DFT results

Calculations on TlCuSe2 [I-42d] with PBEsol yield a cell volume per atom of 25.2 Å^3/atom. When it is measured, the volume is 24.81 Å³/atom (diffraction).
With r2SCAN, we obtain for scacchite (manganese(II) chloride) a cell volume per atom of 23.8 Å^3/atom.
With LAK, we obtain for γ-Si3N4 [Fd-3m] a cell volume per atom of 8.3 Å^3/atom. As measured, Si3N4 (P63/m) has a volume of 10.42 Å³/atom (diffraction).
With LDA, we obtain for monoclinic perovskite bismuth manganite [C2/c, #15] a cell volume per atom of 11.3 Å^3/atom.
With OFR2, we obtain for B2 LuIr [Pm-3m, #221] a cell volume per atom of 18.3 Å^3/atom. Measurements on it find a volume of 18.50 Å³/atom (diffraction).
Calculations on hexagonal diiron phosphide with PBEsol, at 300 K with vibrations, on the crystal relaxed again in that yield a cell volume per atom of 10.8 Å^3/atom. In experiments on it, the volume is 11.46 Å³/atom (295 K, diffraction).
Calculations on Ca3Al2Si3O12 [Ia-3d] with HSE06 yield a cell volume per atom of 10.4 Å^3/atom. As measured, it has a volume of 10.41 Å³/atom (348 K, diffraction).
With optB86b-vdW, we obtain for cubic boron arsenide a cell volume per atom of 13.8 Å^3/atom. In experiments on BAs (F-43m), the volume is 13.63 Å³/atom (diffraction).
With PBEsol, we obtain for L12 Fe3Pt [Pm-3m] a cell volume per atom of 12.0 Å^3/atom. When it is measured, the volume is 12.97 Å³/atom (diffraction).
With PBE, we obtain for double perovskite Ca2InNbO6 a cell volume per atom of 12.8 Å^3/atom. In experiments on it, the volume is 12.52 Å³/atom (diffraction).
With r²SCANh, we obtain for magnesium bromide [P-3m1, #164] a cell volume per atom of 27.9 Å^3/atom.
Calculations on V5Ge3 [I4/mcm] with LAK yield a cell volume per atom of 14.7 Å^3/atom. Experimentally, V5Ge3 (P63/mcm) has a volume of 14.23 Å³/atom (diffraction).
Calculations on Na3MoO4Cl [P4/nmm] with rVV10 yield a cell volume per atom of 16.5 Å^3/atom. Measurements on it find a volume of 16.66 Å³/atom (296 K, diffraction).
With PET-OMATPES (a learned potential that was trained on r²SCAN), at its own relaxed structure and not DFT's, we obtain for A15 Ti3Au a cell volume per atom of 16.4 Å^3/atom. In experiments on it, the volume is 16.54 Å³/atom (diffraction).
Calculations on Y3Sc2Al3O12 garnet with HSE06+D3 yield a cell volume per atom of 11.4 Å^3/atom. When it is measured, the volume is 11.55 Å³/atom (diffraction).
Calculations on hexagonal P4O10 [R3c] with PBEsol (remark: it relaxed far from the starting structure) yield a cell volume per atom of 18.1 Å^3/atom. Experiment gives it a volume of 14.48 Å³/atom (diffraction).
With PBE+D3, we obtain for alpha-manganese arsenide [P6_3/mmc, #194] a cell volume per atom of 15.0 Å^3/atom. As measured, MnAs (Pnma) has a volume of 16.73 Å³/atom (diffraction).
With vdW-DF2, we obtain for rhombohedral antimony telluride a cell volume per atom of 38.5 Å^3/atom. Measurements on it find a volume of 31.97 Å³/atom (302 K, diffraction).
With rVV10, we obtain for Mn3Ta2O8 [I4_1/a, #88] a cell volume per atom of 12.2 Å^3/atom. Experimentally, it has a volume of 11.81 Å³/atom (100 K, diffraction).
Calculations on TiMn2 Laves phase with AM05 yield a cell volume per atom of 12.2 Å^3/atom. As measured, TiMn2 (P63/mmc) has a volume of 13.27 Å³/atom (diffraction).
With BLYP, we obtain for YAu3 [Pmmn] a cell volume per atom of 21.8 Å^3/atom.
With r²SCAN-L, we obtain for Bi2Hg3S2Cl8 [C2/m] a cell volume per atom of 27.4 Å^3/atom. Measurements on it find a volume of 26.40 Å³/atom (293 K, diffraction).
With revTPSS, we obtain for witherite (barium carbonate) a cell volume per atom of 15.4 Å^3/atom. Experiment gives BaCO3 (Pnma) a volume of 15.23 Å³/atom (diffraction).
With r²SCANh, we obtain for PdPb2 [I4/mcm] a cell volume per atom of 23.4 Å^3/atom. In the lab, it shows a volume of 22.95 Å³/atom (diffraction).
With PBE, we obtain for C15 ZrFe2 a cell volume per atom of 14.5 Å^3/atom. Measurements on ZrFe2 (Fd-3m) find a volume of 14.83 Å³/atom (diffraction).
With vdW-DF3-opt2, we obtain for L12 Zr3Al a cell volume per atom of 20.6 Å^3/atom. As measured, it has a volume of 21.18 Å³/atom (diffraction).
With PBE0, we obtain for 1:2 ordered perovskite barium magnesium tantalate a cell volume per atom of 13.7 Å^3/atom. When it is measured, the volume is 13.65 Å³/atom (diffraction).
With revPBE+D3, we obtain for sodium hexatitanate [C2/m, #12] a cell volume per atom of 12.2 Å^3/atom. Experiment gives it a volume of 12.20 Å³/atom (diffraction).
Calculations on AlB2-type hafnium diboride [P6/mmm, #191] with PBE yield a cell volume per atom of 10.0 Å^3/atom. Measurements on HfB2 (P6/mmm) find a volume of 9.90 Å³/atom (diffraction).
Calculations on CsLaP4O12 [P2_1, #4] with HSE06+D3 yield a cell volume per atom of 16.1 Å^3/atom. Experimentally, it has a volume of 16.23 Å³/atom (293 K, diffraction).
Calculations on cubic lanthanum dihydride with SCAN yield a cell volume per atom of 15.1 Å^3/atom. When it is measured, the volume is 15.00 Å³/atom (diffraction).
With RPBE, we obtain for MgCr2O4 [Fd-3m] a cell volume per atom of 10.8 Å^3/atom. Experimentally, it has a volume of 10.32 Å³/atom (293 K, diffraction).